DFT results

tungsten phosphide (I4_1md), (1 1 0)-oriented surface, 5.7 Å thick
functional: PBEsol
average distance from each atom to its closest neighbor: 2.377 angstrom
film thickness t from the outermost nuclear positions: 4.666 angstrom
smallest interatomic separation: 2.275 angstrom

copper germanium selenide (Cc), neutral Cu-on-Ge antisite (CuGe), 36-site supercell
functional: r2SCAN
mean outward NN displacement Δr around the defect: -0.047 angstrom
largest atomic shift in the host crystal: 0.104 angstrom

bcc iron, (0 0 1)-oriented surface, 21.2 Å thick
functional: PBE
WF: 3.90 eV
measured: work function = 4.68 eV (bcc, single crystal, (001) face)

In3GaAl2Sb6 (Cm)
functional: PBEsol
lattice parameter along the a axis: 14.86 angstrom
b: 4.484 angstrom
lattice constant c: 12.65 angstrom

CoNi2Si6 (P-3m1), (10-10)-oriented surface, 6.5 Å thick
functional: PBE
WF: 4.79 eV

cubic BAs (F-43m), (110) surface, 11.9 Å film
functional: RPBE
theoretical minimum direct energy gap: 1.294 eV
measured: bulk BAs (zinc blende, F-43m): smallest direct gap = 4.12 eV (300 K, spectroscopic ellipsometry)

MgZnO2 (P4/mmm), neutral O-site vacancy (VO) (next to 2 Mg and 4 Zn), 32-site supercell, all Δμ = 0 relative to the elemental phases
functional: PBEsol
formation energy E_f: 4.77 eV

AgCu5Sn2 (Pmm2), Cd substituting for Sn (CdSn) (site 1 of 2), dopant: Cd, 25%
functional: LDA
density of states N(E) averaged over approximately E_F ± 0.4 eV: 0.276 states/eV per atom

GaAl3N4 (P-43m), Pb substituting for Al (PbAl), on 1 of 12 sublattice sites
functional: LDA
theoretical largest E_g near the Fermi energy: 2.079 eV
theoretical E_LUMO − E_HOMO: 0.000 eV
measured: GaAl3N4 (alloy, P63mc): band gap = 5.2 eV (film, doped, 295 K, photoluminescence)

Sn2SiGe5 (P3m1)
functional: r2SCAN
SnGe3–SnSi3 mixing energy (P3m1 endmembers as reference): 1.538 meV/atom

MoSSe (Cm), two-dimensional crystal, 1L
functional: PBE+D3(BJ)
remark: doubtful
ionisation energy: 5.38 eV

ZnGa2S4, (101) film, about 9 Å thick (on the ordered crystal's own axes), with O for the outermost S
functional: PBEsol
ionisation energy: 6.51 eV